Calculated properties

compound, symmetry, case, functional, remark, result, observed
monoclinic KBrCl6, C2/m, strained +3% in shear between [100] and [010], TASK, -, calculated smallest direct gap 2.587 eV, -
rhombohedral ordered Sn0.5Ge0.5Se0.5Te0.5, R3m, "biaxial ε∥ = +1%, (10-10) plane", HSE, -, calculated smallest direct gap 0.690 eV; strain energy 0.888 meV per atom; mean in-plane stress σ∥ (positive = tensile) 0.593 GPa, -
triclinic C6H16O14, P-1, under 8 GPa, rVV10, -, calculated smallest direct gap 5.574 eV, -
orthorhombic SiI3F, Pnma, under 4.5 GPa, B3PW91, -, calculated smallest direct gap 4.156 eV, -
Ca3ZrTi2O9, P-3m1, -, AM05, -, calculated smallest direct gap 2.394 eV, -
triclinic C3S8, P-1, under 1.5 GPa, r²SCAN+D3(BJ), -, calculated smallest direct gap 1.679 eV, -
MgBi2O4, C2/m, at 3 GPa, GGA-PBEsol, -, calculated smallest direct gap 2.064 eV, -
orthorhombic CH2ClI, Pna2_1, "biaxial ε∥ = +1%, (001) plane", rVV10, -, calculated smallest direct gap 3.165 eV, -
C2HgN2, I-42d, +4.5% shear strain between [110] and [001], DSH, -, calculated smallest direct gap 8.715 eV, -
monoclinic SnSi4O9, C2, -, HISS, -, calculated smallest direct gap 4.909 eV; GH 75.77 GPa; E_Hill 191.2 GPa; Poisson's ratio νH in the Hill approximation 0.262; polycrystalline longitudinal elastic wave velocity vl 7.635 km s⁻¹; transverse sound velocity vt of the polycrystalline aggregate 4.336 km s⁻¹, -
tetragonal TaYSrBaO6, I-4, -, DFT-LDA, -, calculated smallest direct gap 3.704 eV, -
CsPbSb, P63mc, -, GGA-PBEsol, -, calculated smallest direct gap 0.665 eV, -
Cd2Zn5S7, R3m, -, HSE, -, calculated smallest direct gap 2.642 eV, -
Ba2Y2O5, P21/c, on the lattice of Ba2Bi2O5, r²SCAN, "doubtful: a control may not isolate what it is meant to, or may not be quite as described", calculated smallest direct gap 3.724 eV, -
GaScO3, R3m, -, SCAN, -, calculated smallest direct gap 2.506 eV, -
trigonal SiSe2, P-3m1, -, HSE06+D3(BJ), -, calculated smallest direct gap 1.780 eV, -
rhombohedral GeI3, R-3, -, MN12-L, -, calculated smallest direct gap 2.255 eV, -
tetragonal CaC2, P4_2/mnm, -, HSE, -, calculated smallest direct gap 3.603 eV, -
Bi2InS4I, C2/m, +1.5% biaxial strain in the (001) plane, GGA-PBEsol, -, calculated smallest direct gap 1.491 eV, -
rhombohedral WSnAg2O6, R3, -, HSE, -, calculated smallest direct gap 2.975 eV, -
trigonal Fe2SrBa3O9, P-3m1, -, GGA-PBEsol, -, calculated smallest direct gap 0.895 eV, -
cubic YLiCs2I6, Fm-3m, "ε_[110] = +2%, uniaxial", HSE, -, "calculated smallest direct gap 4.046 eV; strain energy 0.854 meV per atom; σ (uniaxial, tension positive) 0.320 GPa", -
monoclinic TeO2, C2/c, strained +1.5% in shear between [100] and [010], r²SCAN+rVV10, -, calculated smallest direct gap 3.938 eV, "unstrained TeO2 (alpha-TeO2 (paratellurite), P41212): smallest direct gap 3.79 eV (powder, diffuse reflectance spectroscopy)"
tetragonal CdB2O4, I4/m, -, DD-RSH-CAM, -, calculated smallest direct gap 7.178 eV, -